{"formula": "Ta₃CN₂", "sg": "R32", "case": "B-on-N substitution, 1 in 8", "xc": "PBE", "cell parameter a [Å]": 5.205, "lattice constant c [Å]": 8.667, "average nearest-neighbor distance at the 6-coordinate dopant site [Å]": 2.267, "atomic volume change ΔΩ/Ω_0 [%]": 1.457}
{"formula": "ZnMg₃O₄", "sg": "R-3m", "case": "(11-20) facet, 6.0 Å film", "xc": "PBEsol", "mean nearest-neighbour (NN) spacing [Å]": 1.995, "film thickness (nucleus to nucleus) [Å]": 4.449, "minimum nearest-neighbour distance [Å]": 1.973}
{"formula": "β-cobalt", "case": "(001) facet, 5.2 Å film", "xc": "WC", "average DOS within approximately ±0.2 eV of the Fermi level [states/eV per atom]": 1.452, "degree of spin polarisation around E_F [%]": -79.53, "largest local magnetic moment (spin contribution) [μB]": 1.794}
{"formula": "SnGe2O6", "sg": "C2/c", "xc": "r2SCAN", "enthalpy of formation [eV atom⁻¹]": -1.79}
{"formula": "Sn₂Pb₃S₅", "sg": "C2/m", "case": "I-on-S substitution (site 2 of 3), 1 in 15", "xc": "PBE", "cell parameter a [Å]": 14.08, "b-axis length [Å]": 4.241, "lattice constant c [Å]": 10.46, "average nearest-neighbor distance at the 6-coordinate dopant site [Å]": 3.287, "atomic volume change ΔΩ/Ω_0 [%]": 2.833}
{"formula": "GaLiAsI", "sg": "R3m", "case": "neutral interstitial Ga, 28-atom cell, from the pure elements", "xc": "LDA", "remark": "doubtful: it includes the strain energy of another functional's geometry", "formation energy [eV]": 1.34}
{"formula": "CuAl₂", "sg": "P-3m1", "case": "neutral antisite Cu on the Al sublattice, 27-atom cell, Cu-rich", "xc": "PBE", "formation energy [eV]": -0.06}
{"formula": "Bi₂Sb₄Te₉", "case": "two-dimensional structure", "xc": "HSE06", "CBM depth below vacuum [eV]": 4.36}
{"formula": "Mg₂TeSe", "sg": "P-4m2", "xc": "PBE", "calculated E_gap [eV]": 1.83}
{"formula": "Be3CdS2Te2", "sg": "R3m", "case": "neutral Cd-on-Te antisite (site 1 of 2), 32-atom cell", "xc": "WC", "calculated largest E_g near the Fermi energy [eV]": 0.897, "calculated HOMO-LUMO gap [eV]": 0.122}
{"formula": "orthorhombic germanium selenide", "case": "two-dimensional structure, 2 layers", "xc": "SCAN", "CBM depth below vacuum [eV]": 3.55, "experiment": "GeSe (Pnma): electron affinity = 4.27 eV (ionisation energy less the band gap)"}
{"formula": "lithium bromide (LiBr)", "sg": "I4/mmm", "case": "Te-on-Br substitution, under +2% of biaxial strain in the (001) plane, 1 in 16", "xc": "PBEsol", "remark": "doubtful: it includes the strain energy of another functional's geometry", "ΔE_sub [eV]": 3.37}
{"formula": "cubic perovskite strontium titanate", "case": "Y-on-Sr substitution, 1 in 8", "xc": "PBE", "ΔE_sub [eV]": -0.13}
{"formula": "B2 CoGa", "sg": "Pm-3m", "case": "(110) surface, 10.2 Å film", "xc": "PBE", "average DOS within approximately ±0.2 eV of the Fermi level [states/eV per atom]": 0.679}
{"formula": "AgBaAs", "sg": "P6₃/mmc", "xc": "PBE", "remark": "doubtful: it includes the strain energy of another functional's geometry", "enthalpy of formation [eV atom⁻¹]": -0.80}
{"formula": "GaAlB2N4", "sg": "P3m1", "case": "(11-20) surface, 7.2 Å film", "xc": "PBE0@PBE", "CBM depth below vacuum [eV]": 2.13}
{"formula": "TiHfGeSi₃", "sg": "C2", "case": "(100) facet, 4.3 Å film", "xc": "PET-OMat-S (machine-learned potential)", "surface formation energy [J m⁻²]": 1.33}
{"formula": "MgAl3", "sg": "Cmmm", "case": "neutral Mg vacancy, 32-atom cell", "xc": "PBEsol", "avg. 1NN radial relaxation around the defect (+ outward, − inward) [Å]": -0.067, "maximum host-atom displacement [Å]": 0.120}
{"formula": "3R-molybdenum disulfide", "sg": "R3m", "case": "two-dimensional structure, 3 layers", "xc": "HSE06@PBE", "calculated lowest direct bandgap [eV]": 2.207}
{"formula": "In₆As₅Sb", "sg": "P3m1", "xc": "PET-OMat-S (machine-learned potential)", "polycrystalline shear modulus in the Voigt-Reuss-Hill approximation [GPa]": 22.00, "E_Hill [GPa]": 56.74, "stiffness matrix element C11 [GPa]": 75.30, "stiffness matrix element C12 [GPa]": 33.85, "stiffness matrix element C13 [GPa]": 23.40, "stiffness matrix element C33 [GPa]": 92.97}
{"formula": "potassium tetrabromopalladate(II) (K₂PdBr₄)", "sg": "P4/mmm", "xc": "revPBE", "enthalpy of formation [eV atom⁻¹]": -1.34, "experiment": "formation enthalpy = -938.1 kJ/mol, or -1.389 eV/atom (298 K)"}
{"formula": "CrGeTe2", "sg": "Pnnm", "case": "(001) surface, 8.2 Å film", "xc": "PBE", "average DOS within approximately ±0.2 eV of the Fermi level [states/eV per atom]": 0.247, "degree of spin polarisation around E_F [%]": 99.55, "largest local magnetic moment (spin contribution) [μB]": 3.445}
{"formula": "alumina (Al₂O₃)", "sg": "R-3", "case": "neutral Al vacancy (site 3 of 3), 40-atom cell, Al-rich", "xc": "PET-OMat-S (machine-learned potential)", "formation energy [eV]": 10.83}
{"formula": "MoW₂NbSe₈", "sg": "Pmm2", "xc": "LDA", "average DOS within approximately ±0.4 eV of the Fermi level [states/eV per atom]": 0.254}
{"formula": "Hg₃S₂Se", "sg": "Cm", "xc": "PBE+D3", "enthalpy of formation [eV atom⁻¹]": -0.20}
{"formula": "hafnium ditelluride (HfTe₂)", "sg": "P-3m1", "case": "two-dimensional structure, 5 layers", "xc": "PBE+D3(BJ)", "mean nearest-neighbour (NN) spacing [Å]": 2.872, "thickness d from the bottommost to the topmost atom [Å]": 30.00, "average spacing between adjacent layers [Å]": 6.599}
{"formula": "GeSi2O6", "sg": "C2", "xc": "HSE06@PBE", "calculated largest E_g near the Fermi energy [eV]": 6.807, "calculated HOMO-LUMO gap [eV]": 6.807}
{"formula": "BaPbH6", "sg": "R-3m", "case": "(11-20) surface, 10.9 Å film", "xc": "PBE+D3(BJ)", "remark": "doubtful: it includes the strain energy of another functional's geometry", "surface formation energy [J m⁻²]": 0.35}
{"formula": "PtSiSe₂TeS", "sg": "Cm", "case": "two-dimensional structure, 1 layer", "xc": "PBE+D3(BJ)", "cleaving energy [J m⁻²]": 0.50}
{"formula": "Si₄CGe₃", "sg": "R3m", "xc": "r2SCAN", "average DOS within approximately ±0.4 eV of the Fermi level [states/eV per atom]": 0.074}
{"formula": "BaSeS", "sg": "Cc", "case": "(010) facet, 4.9 Å film", "xc": "PBE+D3", "remark": "doubtful: it includes the strain energy of another functional's geometry", "surface formation energy [J m⁻²]": 0.48}
{"formula": "AlGa₂PAs₂", "sg": "P3m1", "case": "(11-20) facet, 6.0 Å film", "xc": "r2SCAN", "CBM depth below vacuum [eV]": 4.87}